* RuNiSi2 in P21, +1.6% uniaxial strain along [001]: DFT (PBEsol) a-axis lattice constant 4.542 Å, length of lattice vector b 4.575 Å, length of lattice vector c 4.633 Å, volumetric mass density 7.450 g/cm³, mean NN distance 2.374 Å, min. Si–1NN distance 2.361 Å
* NaK$_{2}$Cl$_{3}$ in P$\bar{3}$m1, trigonal, -1.2% biaxial strain in the (0001) plane: r2SCAN+D3(BJ) V/N 26.7 Å³ per atom
* PbSrPBr in Pmm2, orthorhombic: r2SCAN meta-GGA volumetric mass density 4.016 g/cm³, mean NN distance 2.824 Å, a-axis lattice constant 4.201 Å, length of lattice vector b 4.938 Å, length of lattice vector c 8.087 Å, mean Sr-site bond distance (CN = 4) 2.956 Å
* Cu2ZnHfO4 in P-3m1: DFT (PBE) magnetic moment 0.03 μ_B/atom
* GaIn$_{3}$TeSe$_{3}$ in Pm, monoclinic, -1.5% biaxial strain in the (001) plane: r2SCAN+D3(BJ) hole effective mass m$_{h}$* harmonically averaged over directions 0.262 m_e, energy relative to the unstrained structure 3.757 meV per atom, average in-plane stress (tensile positive) -1.345 GPa
* Cs2RbTaO8 in I-42m, +3% biaxial strain in the (001) plane, other dimensions held: DFT-LDA mean NN distance 1.866 Å, min. Cs–1NN distance 2.952 Å, maximum first-shell Cs–neighbour separation r$_{max}$ 3.410 Å
* CdHgSeTe in P3m1, -1.5% uniaxial strain along [0001]: Stillinger-Weber (force field) V/N 30.5 Å³ per atom
* BaSrMn2O6 in Fm-3m: DFT (PBE) (remark: not the ground state) heat of formation -2.17 eV atom⁻¹
* Mg$_{2}$GeSiN$_{4}$ in Pc, monoclinic, +1.5% shear strain between [100] and [010]: HSEsol theoretical minimum direct band gap 5.050 eV
* NiPtCoFe in Pmmm, orthorhombic, +0.8% uniaxial strain along [001]: DFT (PBEsol) magnetic moment 1.40 μ_B/atom [observed: unstrained NiPtCoFe (alloy, Fm-3m): saturation moment per atom 1.452 μB (50 K, isothermal magnetization)]
* MnSr$_{2}$O$_{3}$Cl in P4/nmm, tetragonal, spins ferromagnetic: DFT (PBEsol) heat of formation -2.49 eV atom⁻¹
* wurtzite CdS, +1.6% biaxial strain in the (0001) plane: SevenNet-0 (machine-learned potential) energy relative to the unstrained structure 3.240 meV per atom, average in-plane stress (tensile positive) 1.207 GPa
* h-BN in P6$_{3}$/mmc, hexagonal, +1.5% uniaxial strain along [0001]: GW (G0W0@PBE) theoretical VBM–CBM gap 5.19 eV [observed: unstrained BN (hexagonal, P63/mmc): band gap 6.5 eV (approximate value)]
* SnZnN$_{2}$ in P$\bar{6}$m2, hexagonal, on the lattice of ZnGeN2: PBE+D3(BJ) mean NN distance 1.878 Å, mean Sn-site bond distance (CN = 3) 1.878 Å
* Ge2N2O in Cmc21: PW91 CBM effective mass 0.33 m_e
* SnSb$_{2}$Se$_{2}$Te$_{2}$ in R3m, rhombohedral: DFT-LDA heat of formation -0.21 eV atom⁻¹
* NbWS2Se2, sheet: DFT (PBEsol) a-axis lattice constant 3.287 Å, length of lattice vector b 5.704 Å, mean NN distance 2.461 Å, distance between the outermost atomic planes 3.381 Å
* CdGeAs4P2 in P-6m2, at 6 GPa: DFT (PBEsol) V/N 17.5 Å³ per atom
* ZnO, sheet: PBE0@PBE theoretical VBM–CBM gap 3.19 eV
* Al$_{2}$GaIn$_{2}$P$_{5}$ in R3m, rhombohedral: GFN1-xTB (tight binding) Voigt–Reuss–Hill shear modulus 31.59 GPa, polycrystalline Young's modulus (Hill) 82.30 GPa, stiffness matrix element C11 116.2 GPa, stiffness matrix element C12 48.78 GPa, stiffness matrix element C13 41.67 GPa, stiffness matrix element C33 129.1 GPa
* cubic TiBaO$_{3}$ in Pm$\bar{3}$m, cubic: DFT (PBEsol) V/N 12.5 Å³ per atom [observed: volume 12.86 Å³/atom (diffraction)]
* ordered Mg$_{0.5}$Zn$_{0.5}$O in P$\bar{6}$m2, hexagonal, +0.8% uniaxial strain along [0001]: GW (G0W0@PBEsol) theoretical VBM–CBM gap 3.04 eV [observed: Mg0.5Zn0.5O (alloy): band gap 4.5 eV (film)]
* H$_{2}$SnMoO$_{6}$ in R$\bar{3}$, rhombohedral: DFT (PBE) hole effective mass m$_{h}$* harmonically averaged over directions 1.141 m_e
* MgCu$_{6}$O$_{4}$ in P6$_{3}$mc, hexagonal: MACE-MPA-0 (machine-learned potential) V/N 11.7 Å³ per atom